Calculated properties

Formula  Space group  System  Functional  Atomic volume [Å³ per atom]  experiment
AgAlS2  P3m1  -0.5% biaxial strain in the (10-10) plane  SCAN+rVV10  17.9  unstrained AgAlS2 (P3m1): volume = 18.14 Å³/atom (diffraction)
Zn$_5$HgTe$_6$  C222, #21  -  optPBE-vdW  31.1  -
Cu$_2$NbTiSi$_4$  P4mm, #99  -  DFT-r2SCAN  13.8  -
InLi$_2$AsS$_4$  I$\bar{4}$2m, #121  -  DFT-r2SCAN  21.9  -
Br3F  Cmc21  -  r2SCAN+D4  27.6  -
NiRuSc$_2$  P4/mmm, #123  -  DFT-HSE06  16.0  -
SnZnSe$_3$  R$\bar{3}$, #148  -  SevenNet-0 (machine-learned potential)  27.9  -
Cs3PS3  R3m  +0.75% uniaxial strain along [1-100]  DFT-PBEsol  32.8  -
Cu$_2$CaO$_4$  I4$_1$/a, #88  -  DFT-r2SCAN  10.9  -
Zn$_4$Sc$_3$Si$_2$  P$\bar{6}$2m, #189  -  DFT-HSE06  16.7  -
TaRuSb  F-43m  -  DFT-PBEsol  19.1  -
ordered Ge$_{0.5}$Sn$_{0.5}$Pb$_2$C$_2$  I$\bar{4}$, #82  -  PET-OMAD-S (machine-learned potential)  19.8  -
SiC  Cmmm, #65  -  vdW-DF3-opt1  14.5  SiC (R3m): volume = 10.35 Å³/atom (diffraction)
Mg3HgTe4  P-43m  -  B1WC  33.3  -
ordered In$_{0.8}$Ga$_{0.2}$As$_{0.2}$Sb$_{0.8}$  R3m, #160  -  DFT-PBEsol  32.1  -
Bi$_2$TmO$_4$Br  P4/mmm, #123  -0.75% biaxial strain in the (001) plane  DFT-PBEsol  16.7  unstrained Bi2TmO4Br (P4/mmm): volume = 16.95 Å³/atom (diffraction)